Calculated properties

formula	space group	case	theory	result	experiment
Cs3 F1 H2	Immm	(001) in-plane biaxial strain of +1.5%	DD-RSH-CAM+SOC	calculated minimum vertical band gap 5.508 eV	-
B1 CdS	-	-0.5% axial strain in the [111] direction	PBE0	calculated minimum vertical band gap 3.188 eV	unstrained CdS (P63mc): band gap = 2.45 eV (298 K)
Al2 C1 O1	P-4m2	(001) in-plane biaxial strain of +4.5%	revM11	calculated minimum vertical band gap 7.948 eV	-
Br2 Cl4 Cs2 Hf1	C2/m	(100) in-plane biaxial strain of +3%	PBEsol	calculated minimum vertical band gap 3.719 eV	-
cesium rubidium rhenium oxide CsRb₂ReO₄	I-4	(001)-plane biaxial strain: +2.4%, cell clamped out of plane	HSE06	calculated minimum vertical band gap 3.311 eV; ΔE vs. the undeformed cell 6.137 meV/atom; mean in-plane normal stress in the tension-positive convention 1.679 GPa	-
potassium silver chloride KAgCl₂	R-3m	-	HSE06	calculated minimum vertical band gap 5.269 eV	-
MgTe	F-43m	-	HSE06	calculated minimum vertical band gap 3.255 eV	band gap = 3.67 eV (2 K)
Br4 Cl2 Ge1 Rb2	C2/m	-	HISS	calculated minimum vertical band gap 2.434 eV	-